DFT results

Within PET-OMat-S+D3(BJ) (machine-learned potential), rhombohedral ordered Cd₀.₈Zn₀.₂Se₀.₄Te₀.₆ in #160 is found to have a volume per atom of 30.9 Å^3/atom.
orthorhombic Sc₃Se₂S in #71 was studied in LDA, where its electronic density of states near the Fermi level (within about 0.2 eV) equals 0.540 states/eV per atom.
Within MS1, orthorhombic Ru₂AgCu₃(110) surface in #38 (4.4-Å-thick slab) is found to have a vacuum work function of 4.74 eV.
Within OFR2, tetragonal In₄Bi₃Sb in #107 is found to have an electronic density of states near the Fermi level (within about 0.4 eV) of 0.334 states/eV per atom and a mixing enthalpy with respect to P4/nmm InBi and P4/nmm InSb of 1.264 meV per atom.
Within r2SCAN, a neutral O vacancy (site 3 of 6) in MgCd3Zn2O6 in Pm (24-atom cell) is found to have a mean outward relaxation of the nearest neighbours around the defect of -0.151 Å and a maximum atomic displacement in the host lattice of 0.294 Å.
A two-dimensional crystal of rhombohedral Ca₂HgI₄ in #166 (1-layer) was studied in HISS+SOC (remark: doubtful: the result may have an error that comes from the set-up or the analysis), where its electron effective mass equals 0.50 m₀.
orthorhombic Co₈Ga₇Ni in #65 (middle dopant–dopant configuration) was studied in PBEsol, where its electronic density of states near the Fermi level (within about 0.4 eV) equals 0.773 states/eV per atom.
triclinic CuC₃NH₄I in #2 was studied in HSE06+D3, where its unit-cell parameter a equals 4.287 Å, its unit cell dimension b equals 8.124 Å, its lattice constant c equals 8.163 Å, its crystal density equals 3.179 g/cm³, its average nearest-neighbor distance equals 1.388 Å and its average layer-to-layer distance equals 6.689 Å.
Within r2SCAN, α-cadmium diphosphide is found to have a unit-cell parameter a of 9.935 Å, a unit cell dimension b of 5.432 Å and a lattice constant c of 5.201 Å. In the lab, it shows a = 9.9, b = 5.408, c = 5.171 Å (diffraction, on the paper's own axes).
Within HSE06, BaAl2Ti2O8 in P-3 is found to have a unit-cell parameter a of 5.534 Å, a lattice constant c of 8.023 Å, a crystal density of 3.238 g/cm³, an average nearest-neighbor distance of 1.831 Å and a shortest nearest-neighbor distance of 1.734 Å.
Within PBEsol, cubic TiAuZn₂(110) surface in #225 (6.6-Å-thick slab) is found to have a surface energy of 1.48 J m-2.
Within PBEsol+DMFT, rhombohedral Sr₃RuO₆ in #148 is found to have a max. long-lived d moment (PM state) of 2.051 μ_B and a maximum short-time (τ = 0) d-shell moment of 2.444 μ_B.
Within BLYP, Pt_Pd (site 4 of 4) in tetragonal Nb₂Pd₉In in #123 (site fraction 1/18) (remark: doubtful: it includes the strain energy of another functional's geometry) is found to have a substitution energy of -0.27 eV.
orthorhombic ordered Ga₀.₈₇₅Al₀.₁₂₅P₀.₇₅As₀.₂₅ in #35 was studied in HISS, where its calculated width of the largest electronic gap close to E_F equals 2.337 eV and its calculated E_gap (HOMO-LUMO) equals 2.337 eV.
Within HSE06, tetragonal Mg₂Sc₂Co(101) surface in #139 (12.3-Å-thick slab) is found to have an electronic density of states near the Fermi level (within about 0.2 eV) of 0.434 states/eV per atom, a spin polarization P close to the Fermi level of 22.22 % and a highest spin magnetic moment among all atomic sites of 1.693 μ_B.
Within r2SCAN, Hf_Sr (14-fold site) in hexagonal Sr₅Al₆ in #187 (site fraction 1/20) is found to have a substitution energy of 0.78 eV.